WMo3N4 in P2/m (+2% uniaxial strain along [010]) was studied in PBE, where its lattice constant a equals 4.921 Å, its lattice constant b equals 2.915 Å, its lattice constant c equals 5.689 Å, its density equals 10.74 g/cm³, its mean distance to the nearest neighbour equals 2.179 Å and its shortest distance from W to its first shell of neighbours equals 2.172 Å.
Within SevenNet-l3i5 (machine-learned potential), MgGeO₂ in P4/nmm, tetragonal (remark: doubtful: it includes the strain energy of another functional's geometry) is found to have an energy of formation of -1.59 eV/atom.
ordered CdS₀.₅Te₀.₅ in P4̄m2, tetragonal was studied in LDA, where its elastic constant C33 equals 65.09 GPa, its elastic constant C44 equals 20.34 GPa, its Poisson's ratio (Hill average) equals 0.365, its longitudinal speed of sound in a polycrystal equals 3.664 km/s, its transverse speed of sound in a polycrystal equals 1.690 km/s and its elastic Debye temperature equals 185.1 K.
Within r2SCAN, SiGe₂P₄ in P2₁/m, monoclinic is found to have a calculated band gap of 0.00 eV.
A nanosheet of ordered Hf₀.₅Ti₀.₅SSe (+1.5% uniaxial strain along a shortest lattice vector, other dimensions held) was studied in r2SCAN, where its energy relative to the unstrained cell equals 1.903 meV/atom and its uniaxial stress, positive in tension equals 1.179 N/m.
Within r2SCAN, BaSrHfSnO₆ in Pmmm, orthorhombic is found to have an energy of formation of -3.06 eV/atom.
tantala in Cmmm, orthorhombic (+1% biaxial strain in the (100) plane) was studied in optB88-vdW, where its energy relative to the unstrained cell equals 4.310 meV/atom and its mean in-plane stress, positive in tension equals 4.906 GPa.
Within r2SCAN, Bi2RuFeO6 in P4/mmm is found to have a density of states within about 0.2 eV of the Fermi level of 0.239 states/eV per atom, a spin polarisation near the Fermi level of -59.08 % and a largest spin moment on one atom of 3.980 μB.
ordered Zr₀.₂₅Ti₀.₇₅Si₀.₇₅Ge₀.₂₅ in Pm, monoclinic was studied in PBEsol, where its mean distance from the Zr site to its 12 nearest neighbours equals 2.940 Å.
PtNiGe₂ in Pmc2₁, orthorhombic (+0.5% uniaxial strain along [100]) was studied in PBE, where its longest distance from Pt to its first shell of neighbours equals 2.926 Å and its mean transverse strain equals -0.167 %.
AlBP₂ in C2/m, monoclinic (-1% uniaxial strain along [010]) was studied in LDA, where its density of states within about 0.4 eV of the Fermi level equals 0.089 states/eV per atom.
In the lab, Au (Fm-3m) shows a volume of 16.96 Å³/atom (diffraction). Within r²SCAN+rVV10, body-centered cubic gold is found to have a volume of 17.5 Å³/atom.
ordered InSe₀.₅S₀.₅ in Pm, monoclinic (+1.2% biaxial strain in the (001) plane) was studied in PBE+D3(BJ) (remark: doubtful: the gap is so narrow that the bands may be inverted), where its mean electron mass equals 0.07 m_e.
Within PBE, Ba₂TiNbO₆ in P4/mmm, tetragonal is found to have a density of 6.229 g/cm³, a mean distance to the nearest neighbour of 2.198 Å, a lattice constant a of 4.086 Å, a lattice constant c of 8.167 Å and a mean distance from the Ba site to its 12 nearest neighbours of 2.889 Å.
Ta₄B₃ in R3m, rhombohedral was studied in PET-OMAD-S (machine-learned potential), where its bulk modulus equals 220 GPa.
Within PBE, Cs₂SnZnBr₆ in I4/m, tetragonal is found to have an energy of formation of -1.30 eV/atom.
Cs₄K₂Ni₂O₅ in C2/m, monoclinic was studied in r2SCAN, where its net moment equals 0.00 μB/atom.
Within PET-OMAD-S (machine-learned potential), TiNbGe₂Si₂ in F222, orthorhombic is found to have a volume of 14.9 Å³/atom.
Cu2ZrP2 in P-3m1 (+1.6% biaxial strain in the (0001) plane, other dimensions held) was studied in PBEsol, where its density of states within about 0.2 eV of the Fermi level equals 0.140 states/eV per atom, its energy relative to the unstrained cell equals 7.634 meV/atom and its mean in-plane stress, positive in tension equals 5.157 GPa.
Experimentally, SrRuO3 (perovskite, Pnma) has an ordered moment of 1.4 μB (for Ru, neutron diffraction). Within SCAN, SRO in I4/mcm, tetragonal is found to have a density of states within about 0.2 eV of the Fermi level of 0.589 states/eV per atom, a spin polarisation near the Fermi level of 16.21 % and a largest spin moment on one atom of 0.144 μB.
Within PBEsol, Fe₂PtPd₉ in P4/mmm, tetragonal (on the lattice of Fe2PtNi9) is found to have a density of states within about 0.4 eV of the Fermi level of 0.941 states/eV per atom, a spin polarisation near the Fermi level of -14.06 % and a largest spin moment on one atom of 2.797 μB.
CoNiAl₂ in P2₁, monoclinic was studied in r2SCAN, where its volume equals 11.9 Å³/atom.
Zr₄In₂CN in P3̄m1, trigonal (on the lattice of Ti4In2CN) was studied in PBE, where its density of states within about 0.2 eV of the Fermi level equals 0.327 states/eV per atom.
PbCdBr4 in P2/m was studied in PBE, where its hole mass (harmonic mean over directions) equals 1.199 m_e.
Within revPBE, NiAs₃ in Im3̄, cubic (on the lattice of NiP3) is found to have a density of states within about 0.4 eV of the Fermi level of 0.431 states/eV per atom.
Within PBEsol, Pb₄C₃Ge in P4̄m2, tetragonal (-3% biaxial strain in the (001) plane) is found to have a mean in-plane stress, positive in tension of -1.271 GPa.
InB2N2P in P3m1 was studied in SCAN, where its hole mass (harmonic mean over directions) equals 0.331 m_e.
CoAgCu₆ in P4/mmm, tetragonal (-2% biaxial strain in the (001) plane) was studied in PBEsol, where its net moment equals 0.15 μB/atom.
Fe₂IrPt₃Ni₂ in Pmmm, orthorhombic was studied in TPSS, where its density of states within about 0.2 eV of the Fermi level equals 0.737 states/eV per atom, its spin polarisation near the Fermi level equals -23.69 % and its largest spin moment on one atom equals 3.118 μB.
aluminum nitride (+1.6% uniaxial strain along [0001], other dimensions held) was studied in PBEsol+D3, where its mean electron mass equals 0.35 m_e.
Within PBE, Hf₁₀CrSb₅ in I422, tetragonal is found to have a lattice constant a of 11.02 Å and a lattice constant c of 5.579 Å.
NdMo₃Fe₉ in Imm2, orthorhombic was studied in PBE, where its volume equals 13.7 Å³/atom.